In the lab, Ti3O5 (C2/m) shows a formation enthalpy of -2459 kJ/mol, or -3.186 eV/atom (298 K, Kubaschewski thermochemical tables). At the SevenNet-0 (machine-learned potential) level, pseudobrookite-type Ti3O5 shows a formation energy of -3.0 eV per atom.
According to DFT-PBE, Al2InGaN2As2 (space group Cmm2, #35) has a formation energy of -0.3 eV per atom.
Experiment gives Ga2O3 (C2/m) a formation enthalpy of -1105 kJ/mol, or -2.291 eV/atom. According to DFT (r2SCAN), monoclinic Ga2O3 (remark: doubtful: it includes the strain energy of another functional's geometry) has a formation energy of -2.0 eV per atom.
At the PBE+D3(BJ) level, a 2D sheet of NbS2 (space group P6_3/mmc, #194) (1L) shows a formation energy of -1.1 eV per atom.
At the PET-OMAD-S (machine-learned potential) level, CsTlClBr (space group P4mm, #99) shows a formation energy of -1.4 eV per atom.
According to DFT (r2SCAN), Mg2SnO4 (space group Pbam, #55) has a formation energy of -2.5 eV per atom.
When GeSe (Pnma) is measured, the formation enthalpy is -50.3 kJ/mol (298.15 K, fluorine combustion calorimetry). At the rev-vdW-DF2 level, alpha-GeSe (space group Pnma, #62) shows a formation energy of -0.2 eV per atom.
At the PET-OMat-S (machine-learned potential) level, CsRb3Au7Sn2 (space group R3m, #160) shows a formation energy of -0.4 eV per atom.
According to DFT-PBE, E-phase TiNiSi has a formation energy of -0.8 eV per atom.
At the SevenNet-0 (machine-learned potential) level, HfZrMn4 (space group P63mc) shows a formation energy of -0.2 eV per atom.
At the PET-MAD-S 1.6 (machine-learned potential) level, a 2D sheet of MgZnAsCl (space group P3m1, #156) (1L) (remark: doubtful: it includes the strain energy of another functional's geometry) shows a formation energy of -0.9 eV per atom.
At the DFT-PBEsol level, HfSnGeSiO8 (space group C2, #5) shows a formation energy of -2.3 eV per atom.
At the MACE-MPA-0+D3(BJ) (machine-learned potential) level, Al7InGa2P10 (space group Pm, #6) shows a formation energy of -0.5 eV per atom.
At the PET-MAD-S 1.6 (machine-learned potential) level, KNaPdH4 (space group I-4m2, #119) shows a formation energy of -0.3 eV per atom.
At the DFT-PBEsol level, ordered Sn0.2Si0.3Ge0.5 (space group R3m, #160) shows a formation energy of 0.1 eV per atom.
At the rVV10 level, W2CoIr3 (space group R-3m, #166) (remark: not the ground state; doubtful: it includes the strain energy of another functional's geometry) shows a formation energy of 0.2 eV per atom.
According to DFT-PBEsol, KTlBr2 (space group P-3m1) has a formation energy of -1.4 eV per atom.
At the PET-MAD-S 1.6 (machine-learned potential) level, InMo3 (space group Fm-3m, #225) shows a formation energy of 0.3 eV per atom.
According to SevenNet-0 (machine-learned potential), IrPtGe2 (space group Pmn21) has a formation energy of -0.4 eV per atom.
At the DFT-PBEsol level, ordered Zn0.75Cd0.25S (space group P-43m, #215) shows a formation energy of -0.8 eV per atom.
According to DFT (LDA), a 2D sheet of ordered Hf0.5Ti0.5S3 (space group Pm, #6) (1L) (remark: doubtful: it includes the strain energy of another functional's geometry) has a formation energy of -1.3 eV per atom.
At the DFT (r2SCAN) level, BaGa5 (space group P6/mmm, #191) shows a formation energy of -0.3 eV per atom.
At the DFT (LDA) level, Ir5CoAl6 (space group Cmmm, #65) (remark: doubtful: it includes the strain energy of another functional's geometry) shows a formation energy of -0.9 eV per atom.
According to DFT (LDA), Pt2Mo-type VNi2 has a formation energy of -0.3 eV per atom.
Experiment gives RbF (Fm-3m) a formation enthalpy of -554 kJ/mol (cubic, 298 K). According to PBE+D3(BJ), RbF (space group Fm-3m, #225) has a formation energy of -2.8 eV per atom.
At the DFT (LDA) level, a sheet of Sn8TeS3Se4 shows a formation energy of -0.3 eV per atom.
According to SevenNet-l3i5 (machine-learned potential), InScAl2O6 (space group P21/c) has a formation energy of -2.6 eV per atom.
When HfO2 (P21/c) is measured, the formation enthalpy is -1145 kJ/mol, or -3.956 eV/atom (monoclinic). According to DFT (r2SCAN), monoclinic HfO2 (space group P21/c) (remark: doubtful: it includes the strain energy of another functional's geometry) has a formation energy of -3.9 eV per atom.
At the DFT-PBE level, a 2D sheet of Sn2Pt2Se5S3 shows a formation energy of -0.4 eV per atom.
According to DFT-PBEsol, Ti3Co3GeSi2 (space group P-62m, #189) has a formation energy of -0.8 eV per atom.
At the MACE-MPA-0 (machine-learned potential) level, Na2TaNbO6 (space group P4/m, #83) shows a formation energy of -2.7 eV per atom.
According to AM05, GaInO3 (space group Cm, #8) (remark: doubtful: this method may have relaxed the cell to another structure than the given one) has a formation energy of -1.6 eV per atom.